Calculated properties

NaCl-type indium monotelluride (-2.4% uniaxial strain along [111]) was studied in PBEsol, where its average volume per atom equals 29 Å3/atom. In experiments on unstrained InTe (Fm-3m), the volume is 29.22 Å³/atom (diffraction).
IrAgCu2Ga4 [P3m1] was studied in r²SCAN, where its formation energy from the elements equals -0.2 eV atom⁻¹.
Within optB86b-vdW, HgGaTe2 [I4/mcm] is found to have a formation energy from the elements of -0.1 eV atom⁻¹.
kagome iron germanide was studied in r²SCAN, where its speed of sound (shear waves, polycrystal) equals 3.091 km s⁻¹ and its Debye characteristic temperature from elastic data equals 416.5 K. In the lab, FeGe (cubic B20, P213) shows a Debye temperature of 390 K (single crystal, calorimetric, low-temperature specific heat).
Pd5Zn3 [Cmmm] (+3% biaxial strain in the (010) plane, other dimensions held) was studied in r²SCAN, where its nearest-neighbor distance averaged over all atoms equals 2.670 Å, its smallest first-neighbour distance of palladium equals 2.607 Å and its distance from Pd to its farthest first-shell neighbor equals 3.096 Å.
Ga6AsSb5 [R3] was studied in HSE06, where its calculated E_g^dir equals 0.476 eV.
Ga5Al3P6As2 [Cm] was studied in PET-OMat-S (machine-learned potential) (remark: without LO-TO splitting), where its ω_max(Γ) equals 431 1/cm.
Within HSE06, Hf2Ru2SiGe3 [Amm2] is found to have a calculated energy gap of 0.0 eV.
C3H5N3O8 [Cmc21] was studied in r²SCAN+D3(BJ), where its lattice parameter a equals 13.97 Å, its cell parameter along the b axis equals 9.452 Å, its c lattice constant equals 5.728 Å, its mass density equals 1.853 g/cc, its nearest-neighbor distance averaged over all atoms equals 1.179 Å and its smallest first-neighbour distance of carbon equals 1.087 Å. Measurements on it find a = 14.046, b = 9.607, c = 5.903 Å (293 K, diffraction, on the paper's own axes).
Within PBEsol, GeNb2C2Sn [I-4m2] is found to have a mass density of 6.435 g/cc, a nearest-neighbor distance averaged over all atoms of 2.169 Å, a lattice parameter a of 3.294 Å, a c lattice constant of 19.08 Å and an avg. NN distance at the Nb site (2 neighbors) of 2.030 Å.
YRu [Pm-3m] was studied in HSE06, where its formation energy from the elements equals -0.4 eV atom⁻¹.
Within vdW-DF, Ga3PAs2 [P-3m1] is found to have an average volume per atom of 21 Å3/atom.
W2Ir3Co3 [P-6m2] was studied in r²SCAN, where its density of electronic states g(E) within roughly 0.2 eV on either side of the Fermi level equals 0.465 states/eV per atom, its spin polarization around the Fermi energy equals 9.24 % and its largest single-site spin moment (m_max) equals 1.340 Bohr magnetons.
Within rVV10, C14H8S2 [P21/c] (at 2 GPa) is found to have an average volume per atom of 10 Å3/atom.
Within HSE06+D3, C5FeO5 [C2/c] (at 1.5 GPa) (remark: doubtful) is found to have a harmonic average of the effective mass of holes over crystal directions of 5.511 m0.
Within LDA, C2H3N [P21/c] (remark: doubtful) is found to have a harmonic average of the effective mass of holes over crystal directions of 2.461 m0.
Within HSE12, carbon dioxide [P42/mnm] is found to have a calculated E_g^dir of 9.253 eV.
Within r²SCAN, SrHg2Ga2 [P4/nmm] (-1% biaxial strain in the (110) plane) is found to have a lattice parameter a of 4.560 Å, a c lattice constant of 11.32 Å, a mass density of 8.864 g/cc, a nearest-neighbor distance averaged over all atoms of 2.830 Å, a smallest first-neighbour distance of gallium of 2.612 Å and a distance from Ga to its farthest first-shell neighbor of 2.752 Å.
Within MACE-MPA-0 (machine-learned potential), NbMoW2Ru4Co8 [I4mm] (at 5 GPa) is found to have an average volume per atom of 13 Å3/atom.
gallium antimonide [Pa-3] was studied in PET-OMAD-S (machine-learned potential), where its calculated Vickers hardness (empirical relation) equals 3.782 GPa, its aggregate compressional wave velocity V_P equals 3.626 km s⁻¹, its speed of sound (shear waves, polycrystal) equals 2.025 km s⁻¹ and its Debye characteristic temperature from elastic data equals 226.5 K. As measured, GaSb (F-43m) has a longitudinal speed of sound of 4.26 km/s (298 K) and a transverse speed of sound of 2.52 km/s. As measured, GaSb (sphalerite, F-43m) has a Knoop hardness of 4.48 GPa (varies by 0.27 GPa with indenter orientation). As measured, GaSb (zincblende, F-43m) has a Debye temperature of 274 K (200 K, calorimetric).
ReNb2WSe8 [P-6m2] was studied in mBEEF (remark: doubtful: it includes the strain energy of another functional's geometry), where its formation energy from the elements equals -0.5 eV atom⁻¹.
Within r²SCAN, TaNb6Co6 [R-3m] (+1.5% biaxial strain in the (10-10) plane, other dimensions held) is found to have a nearest-neighbor distance averaged over all atoms of 2.554 Å, a smallest first-neighbour distance of tantalum of 2.528 Å and a distance from Ta to its farthest first-shell neighbor of 2.534 Å.
Within r²SCAN, Sc2Nb2Fe2SiGe3 [Cm] (+0.75% biaxial strain in the (100) plane) is found to have a calculated energy gap of 0.0 eV.
Within HSE06, Sn2ZrSSe5 [P3m1] (remark: doubtful) is found to have a harmonic average of the effective mass of holes over crystal directions of 0.578 m0.